| formula | space group | case | functional | mean atomic volume [Å^3/atom] | lab value |
|---|---|---|---|---|---|
| tetragonal TiTc$_2$Ga | P4/mmm | - | DFT (r2SCAN) | 14.6 | - |
| tetragonal PrCr$_2$Si$_2$C | P4/mmm | - | DFT (PBE) | 14.5 | - |
| orthorhombic AgAuHgP$_2$ | Cmcm | - | r2SCAN+rVV10 | 21.0 | - |
| monoclinic Li$_3$MoCl$_6$ | Cm | - | r2SCAN+D4 | 20.1 | - |
| monoclinic aluminum oxide hydroxide | Cm | - | PBE0 | 7.2 | AlO(OH) (Pnma): volume = 7.37 Å³/atom (diffraction) |
| monoclinic Rb$_2$NaAu$_3$Bi$_2$ | P2$_1$/m | - | r2SCAN+rVV10 | 30.4 | - |
| tetragonal RbV$_2$S$_2$F | P4/mmm | - | DFT (r2SCAN) | 20.2 | - |
| Ba4Mg2O3N2 | P-3m1 | - | DFT (r2SCAN) | 18.8 | - |
| tetragonal LaPdSi$_3$ | I4mm | - | r2SCAN+rVV10 | 18.2 | - |
| tetragonal Rb$_2$FeF$_4$ | I4/mmm | - | r2SCAN+U | 17.4 | - |
| Ta2Os | C2/m | - | DFT (PBE) | 16.8 | - |
| tetragonal Ca$_2$Ge$_2$Bi | P4/mbm | - | DFT (r2SCAN) | 25.7 | - |
| cubic BaAu$_2$ | Fd$\bar{3}$m | - | DFT (PBE) | 25.7 | BaAu2 (P6/mmm): volume = 27.44 Å³/atom (diffraction) |
| triclinic SiBPO$_6$ | P1 | - | DFT (r2SCAN) | 10.5 | - |
| Pt6Sn2Si | P-62m | - | DFT (r2SCAN) | 16.5 | - |
| LuAuGe | F-43m | no spin | DFT (r2SCAN) | 21.8 | LuAuGe (P63mc): volume = 19.68 Å³/atom (diffraction) |